DFT results

1. MgCr4O8 [F-43m]: DFT (PBE) cell volume per atom 11 A^3/atom
2. HfSi2N4 [Cc]: HSE06@PBE theoretical energy gap 3.2 eV
3. tetragonal ordered Si<sub>0.75</sub>Sn<sub>0.25</sub> [No. 115], biaxially strained by +1.6% in the (001) plane, cell otherwise fixed: DFT (LDA) E<sub>strained</sub> − E<sub>unstrained</sub> 6.419 meV/atom, mean biaxial stress (tension positive) 2.716 GPa
4. orthorhombic TaNb<sub>2</sub>P<sub>3</sub> [No. 71]: DFT (PBEsol) formation energy per atom -0.7 eV per atom
5. monoclinic ZrSi<sub>3</sub>C<sub>2</sub>Ge<sub>2</sub> [No. 6]: PET-OMat-S (machine-learned potential) bulk modulus B 115 GPa
6. trigonal Mg<sub>3</sub>MnZn<sub>2</sub>O<sub>6</sub> [No. 156], 12% unlike-species pairs, P3m1 ordering: DFT (PBEsol) ρ<sub>calc</sub> 4.069 g/cc, mean nearest-neighbour (NN) spacing 1.981 Å, lattice parameter along the a axis 3.280 Å, lattice constant c 31.06 Å
7. Fe2Pb [P63/mmc]: AM05 magnetic moment 1.5 μB per atom
8. trigonal Na<sub>3</sub>B<sub>2</sub>V<sub>3</sub>O<sub>12</sub> [No. 157]: DFT (r2SCAN) magnetic moment 0.0 μB per atom
9. InGaSeTe [R3m], -3% biaxial strain in the (0001) plane: SevenNet-0+D3(BJ) (machine-learned potential) E<sub>strained</sub> − E<sub>unstrained</sub> 8.481 meV/atom, mean biaxial stress (tension positive) -1.567 GPa
10. tetragonal NbP (niobium phosphide) [No. 109]: DFT (r2SCAN) cell volume per atom 16 A^3/atom
11. rhombohedral MgCdSiGeO<sub>6</sub> [No. 146], ε<sub>biax</sub> = +2.25% in the (0001) plane: MACE-MPA-0 (machine-learned potential) cell volume per atom 11 A^3/atom
12. monoclinic InGaO<sub>3</sub> [No. 8], +2% strain applied along the [001] axis: PBE0@PBE theoretical minimum direct band gap 3.514 eV; vs experiment: unstrained InGaO3 (β-Ga2O3 type, C2/m): band gap 3.3 eV (approximate)
13. alpha-cuprous aluminum tetrachloride, strained +4.5% in shear between [001] and [110]: DFT (PBEsol) harmonic average of the effective mass of holes over crystal directions 2.528 m_0, E<sub>strained</sub> − E<sub>unstrained</sub> 1.844 meV/atom, shearing stress (τ) 0.546 GPa
14. monoclinic PtPd<sub>2</sub>NiSi<sub>4</sub> [No. 6], +1% strain applied along the [010] axis: DFT (PBEsol) cell volume per atom 14 A^3/atom
15. NaNO3 [R3m]: PBE+D3 (remark: doubtful: it includes the strain energy of another functional's geometry) formation energy per atom -1.0 eV per atom; vs experiment: NaNO3 (soda niter, R-3c): formation enthalpy -111.54 kcal/mol (298 K)
16. LaFeSi [P4/nmm], -3% uniaxial strain along [001]: DFT (PBEsol) (remark: without LO-TO splitting) highest phonon wavenumber at q = 0 (without LO–TO splitting) 384 cm⁻¹
17. ZrSi2N4 [I-42d]: RPBE cell volume per atom 11 A^3/atom
18. YIn5N6 [P-3m1]: DFT (PBEsol) bulk modulus B 175 GPa
19. trigonal ordered Cd<sub>0.25</sub>Zn<sub>0.75</sub>S [No. 156], ε<sub>biax</sub> = +1% in the (0001) plane: DFT (PBEsol) lattice parameter along the a axis 3.893 Å, lattice constant c 12.65 Å, ρ<sub>calc</sub> 4.369 g/cc, mean nearest-neighbour (NN) spacing 2.344 Å, minimum distance from Cd to its nearest neighbors 2.470 Å, maximum first-shell Cd–neighbour separation r<sub>max</sub> 2.507 Å
20. tetragonal HfVNiSi<sub>2</sub> [No. 119], at the lattice parameters of HfTiNiSi<sub>2</sub>: DFT (PBEsol) magnetic moment 0.1 μB per atom
21. SnZnO2 [P4mm]: HSE03 theoretical minimum direct band gap 2.470 eV
22. rhombohedral ordered Sc<sub>0.5</sub>In<sub>0.5</sub>N [No. 166], ε<sub>biax</sub> = -2.4% in the (0001) plane: DFT (PBE) theoretical energy gap 1.7 eV
23. C, sheet, -1.2% biaxial strain in its plane: DFT (PBEsol) (remark: doubtful) WF 4.2 eV
24. trigonal Pd<sub>9</sub>In<sub>2</sub>Sn [No. 164]: WC (remark: doubtful) average DOS within approximately ±0.4 eV of the Fermi level 0.572 states/eV per atom
25. orthorhombic Ag<sub>5</sub>In<sub>3</sub>Sb<sub>4</sub> [No. 25], strained +3.6% in shear between [001] and [010]: PET-OMat-S (machine-learned potential) E<sub>strained</sub> − E<sub>unstrained</sub> 1.411 meV/atom, shearing stress (τ) 0.472 GPa
26. trigonal ordered In<sub>0.5</sub>Ga<sub>0.5</sub>As [No. 156], ε<sub>biax</sub> = +0.8% in the (0001) plane: MACE-MPA-0 (machine-learned potential) E<sub>strained</sub> − E<sub>unstrained</sub> 1.191 meV/atom, mean biaxial stress (tension positive) 0.876 GPa
27. hexagonal NbMoS<sub>4</sub> [No. 187]: rev-vdW-DF2 average DOS within approximately ±0.2 eV of the Fermi level 0.432 states/eV per atom
28. 3R-molybdenum diselenide, ε<sub>biax</sub> = -2% in the (0001) plane: HSE06@PBE theoretical energy gap 1.2 eV; vs experiment: MoSe2 (R3m): optical gap 1.54 eV (nanostructure, 1 layer, photoluminescence)
29. hexagonal YCd<sub>2</sub> [No. 191], ε<sub>biax</sub> = +4.5% in the (11-20) plane: PW91 average DOS within approximately ±0.2 eV of the Fermi level 0.815 states/eV per atom, mean magnitude of the group velocity on the Fermi surface 4.797 10⁵ m/s
30. rhombohedral Sr<sub>3</sub>VMnO<sub>8</sub> [No. 160], ε<sub>biax</sub> = +1% in the (0001) plane: LDA+U electron effective mass m* 1.72 m_0
31. GeCO4 [C2]: DFT (LDA) theoretical energy gap 3.3 eV
32. rhombohedral BiRuAl<sub>2</sub>O<sub>6</sub> [No. 146]: DFT (PBE) (remark: doubtful: it includes the strain energy of another functional's geometry) formation energy per atom -1.7 eV per atom